Simulation summary

Within PET-OMAD-S (machine-learned potential), GeO2 [Fddd] is found to have a B0 of 176 GPa. In the lab, GeO2 (argutite, P42/mnm) shows a bulk modulus of 258 GPa (isothermal).
Within PET-MAD-S 1.6 (machine-learned potential), CuTl3P2Te2 [No. 115] is found to have a B0 of 50 GPa.
CaMg2CdO4 [No. 65] (ε_biax = +3% in the (001) plane) was studied in DFT (LDA), where its computed smallest valence-to-conduction band gap at the same k-point equals 2.506 eV.
BaPt3 [No. 166] ([11-20] axis strained uniaxially by -3%) was studied in DFT-r2SCAN, where its min. optical phonon freq. at Γ (imag. as negative) equals 31.72 1/cm.
Within rVV10, fluorosulfuryl azide [No. 9] (at p = 0.5 GPa) (remark: without LO-TO splitting) is found to have a highest phonon wavenumber at q = 0 (without LO–TO splitting) of 2167 1/cm.
Mg2Zn2STe3 [No. 25] ([100] axis strained uniaxially by +3%) was studied in DFT-PBEsol (remark: doubtful), where its ε∞ (isotropic average) equals 6.905 and its direction-averaged n(0) equals 2.628.
Within TASK, chalcopyrite silver gallium selenide (at p = 3 GPa) is found to have a computed energy gap of 1.64 eV. When AgGaSe2 (I-42d) at ambient pressure is measured, the band gap is 1.8 eV (powder, optical band gap).
LiTiRhPb [No. 216] (+1% [001] uniaxial strain, lateral dimensions fixed) was studied in DFT-r2SCAN, where its mean NN distance equals 2.762 Å, its shortest Ti–neighbor distance in the first coordination shell equals 2.762 Å and its distance from Ti to its farthest first-shell neighbor equals 2.762 Å.